Computed values

compound & space group & system & functional & remark & result & measured \\
\hline
barium copper indium oxide Ba$_{16}$Cu$_{15}$InO$_{24}$ & No. 8 & - & r2SCANh & - & net moment 0.0 μB per atom & - \\
intermetallic ErPdIn & No. 189 & - & r2SCAN+rVV10 & - & elongation of the equilibrium shape 1; flatness of the equilibrium shape 1.07; share of the equilibrium shape on its main form of face 47 %; mean surface energy of the equilibrium shape 1.45 J/m²; formation energy of a 5 nm particle -0.684 eV per atom; sphericity of the equilibrium shape 0.96 & - \\
indium(I) tetrafluoroborate (InBF$_{4}$) & No. 62 & (110) face & r2SCAN+rVV10 & perhaps lowered by a distortion & surface energy 0.2 J/m² & - \\
ordered Cd$_{0.75}$Zn$_{0.25}$Se & No. 215 & - & hybrid DFT (HSE06) & - & theoretical band gap 1.6 eV & - \\
praseodymium phosphide Pr$_{3}$P$_{2}$ & No. 166 & - & r2SCAN+D4 & 4f moments left out & net moment 0.0 μB per atom & - \\
Sr$_{8}$As$_{5}$Br & No. 82 & - & G0W0 with spin-orbit coupling & - & theoretical band gap 2.2 eV & - \\
Zn2Sn2Sb3As & C2 & - & DFT (r2SCAN) & - & electronic permittivity by r2SCAN 17.46 & - \\
zirconium nitride Zr$_{32}$N$_{31}$ & No. 221 & NM calculation & DFT (r2SCAN) & - & density 7.21 g/cm³; cohesive energy 7.16 eV/atom; states at Fermi level 0.325 per eV per atom & - \\
K2NiF4-type Ca2SiO4 & I4/mmm & - & DFT (r2SCAN) & - & net moment 0.0 μB per atom & - \\
Ti3C & Immm & dilute Au solute & DFT (r2SCAN) & - & heat of solution of Au 0.81 eV; heat of solution of Au at saturation 2.36 eV; change of volume by one atom of Au -2.3 Å³ & - \\
ZrTaB4 & P6/mmm & (10-12) surface & DFT (r2SCAN) & - & adsorption energy of H by r2SCAN -0.82 eV; adsorption energy of OH by r2SCAN -1.508 eV; adsorption energy of H less that of OH by r2SCAN 0.69 eV & - \\
Ga$_{24}$SnGe$_{5}$O$_{48}$ & No. 10 & - & r2SCANh & - & volume 11 Å³ per atom & - \\
scandium titanium phosphide ScTiP & No. 62 & - & DFT (r2SCAN) & - & shear modulus 87 GPa; Young's modulus 213 GPa & - \\
PrBi$_{2}$O$_{4}$Cl & No. 123 & - & r2SCAN, over all directions & - & mean electron mass 0.29 electron masses & - \\
tantalum iridium silicide TaIrSi & No. 62 & - & DFT (r2SCAN) & - & energy of formation -0.9 eV per atom & - \\
intermetallic Tb$_{2}$CuAl (102) & No. 123 & - & DFT (r2SCAN) & - & work function 3.4 eV & - \\
barium titanium oxide Ba$_{3}$Ti$_{3}$O$_{8}$ & No. 63 & - & r2SCAN+rVV10 & - & net moment 0.1 μB per atom & - \\
intermetallic ThAuAl$_{2}$ (100) & No. 63 & - & DFT (r2SCAN) & - & work function 3.9 eV & - \\
barium orthosilicate (Ba$_{2}$SiO$_{4}$) & No. 62 & - & r2SCAN (on a learned potential's structures, which DFT didn't relax again where its forces were small, with any size correction from that potential's own relaxations) & - & migration barrier for interstitial Cu along the easiest path 0.654 eV & - \\
HgCdTeSe & Cc & - & the study of doping limits (r2SCAN+rVV10, against HSE06's band edges) & - & p-type doping limit above the valence-band top -0.27 eV; n-type doping limit below the conduction-band bottom -0.55 eV; lower doping limit -0.55 eV & - \\
chalcopyrite CdGeP2 & I-42d & - & G0W0 with spin-orbit coupling & - & theoretical band gap 1.6 eV & band gap 1.7 eV (single crystal, absorption edge and electroreflectance) \\
intermetallic MgRh$_{3}$ & No. 44 & - & DFT-PBEsol & - & net moment 0.0 μB per atom & - \\
clinoenstatite (MgSiO3) & P21/c & interstitial H & the study of a defect (r2SCAN, against HSE06's band edges) & - & defect's formation energy in mid-gap, under the growth that favours it 1.20 eV & - \\
calcium dialuminate (CaAl$_{4}$O$_{7}$) & No. 15 & reaction: release_O2 & the RPA on a reaction (on r2SCAN's orbitals, with some energies from r2SCAN) & from its rivals & energy to give off O2 by the RPA 11.28 eV per molecule & - \\
Sr$_{2}$Si$_{5}$N$_{8}$ & No. 9 & - & DFT (r2SCAN) & - & theoretical band gap 3.7 eV & Sr2Si5N8 (Pmn21): optical gap 4.4 eV (approximate, reflection spectrum) \\
intermetallic TiWRe & No. 63 & - & r2SCAN+rVV10 & - & density 15.18 g/cm³; energy above competing phases -18 meV/atom; cohesive energy 7.46 eV/atom; states at Fermi level 0.39 per eV per atom & - \\
L12 scandium trialuminide & No. 221 & - & DFT-PBEsol & - & net moment 0.0 μB per atom & - \\
bismuth indium sulfide BiInS & No. 12 & - & hybrid DFT (HSE06) & - & theoretical band gap 0.8 eV & - \\
hafnium zinc germanide HfZnGe$_{2}$ & No. 129 & - & DFT (r2SCAN) & - & energy of formation -0.4 eV per atom & - \\
Hg$_{15}$Cd$_{16}$IrO$_{16}$Se$_{16}$ & No. 1 & - & DFT (r2SCAN) & - & shear modulus 12 GPa; Young's modulus 35 GPa & - \\
diplatinum silicide (Pt$_{2}$Si) & No. 139 & - & DFT (LDA) & - & density 15.42 g/cm³; energy above competing phases -75 meV/atom; states at Fermi level 0.24 per eV per atom & density 16.268 g/cm³ (X-ray) \\
rubidium lead fluoride Rb$_{3}$PbF$_{6}$ & No. 14 & - & hybrid DFT (HSE06) & - & theoretical least direct gap 1.43 eV; density 4.38 g/cm³; energy above competing phases 33 meV/atom & - \\